Compound  Symmetry  Functional  Calculated direct gap E_g,dir with spin-orbit coupling included [eV]  expt.
Cs3LaU2Se9 (cesium lanthanum uranium selenide)  P-3m1  r2SCAN+rVV10  0.09  -
CuAuS (copper gold sulfide)  Cmcm  r2SCAN  1.00  -
CsNaInI3 (cesium sodium indium iodide)  P21/m  r2SCAN+rVV10  2.73  -
Rb2YAcSe4 (rubidium yttrium actinium selenide)  P2/m  r2SCAN+rVV10  2.34  -
K3VTe4 (potassium vanadium telluride)  I-43m  r2SCAN+rVV10  0.57  -
barium calcium tungsten oxide  R-3  r2SCAN  3.34  Ba2CaWO6 (I4/m): band gap 3.6 eV (powder, diffuse reflectance)
Cs2Cu2HfSe4 (cesium copper hafnium selenide)  C222  r2SCAN+rVV10  2.16  -
PtTl2As2S6  P-3  r2SCAN+rVV10  1.28  -
SbO3H  Fdd2  r2SCAN  2.17  -
PdIBr  P21/c  r2SCAN+rVV10  0.80  -
ScTaNi2Sn2 intermetallic  R3m  r2SCAN  1.11  -
ThCs2I5Cl  I4mm  r2SCAN+rVV10  3.12  -
RbK2GaI4 (rubidium potassium gallium iodide)  P2/m  r2SCAN+rVV10  3.41  -
K2GeTeO6  R3  r2SCAN  3.86  -
lithium orthoantimonate  P2/c  r2SCAN  4.15  -
AcNBr  C2/m  r2SCAN+rVV10  0.87  -
K2Ge3Te5  C2/m  r2SCAN+rVV10  0.20  -
Mg2NbPd3Sb3 (magnesium niobium palladium antimonide)  Cc  r2SCAN  0.57  -
RbLiHfS3  Cmcm  r2SCAN  2.09  -
Rb3AlSb2 (rubidium aluminum antimonide)  Ibam  r2SCAN+rVV10  0.92  -
KBiMo2O8 (potassium bismuth molybdenum oxide)  P-3m1  r2SCAN  3.28  -
C6H8O6U  P-1  r2SCAN+rVV10  2.61  -
Ca6N3IF2  P-3m1  r2SCAN  1.90  -
RbY2CuTe4 (rubidium yttrium copper telluride)  Cmcm  r2SCAN+rVV10  0.92  -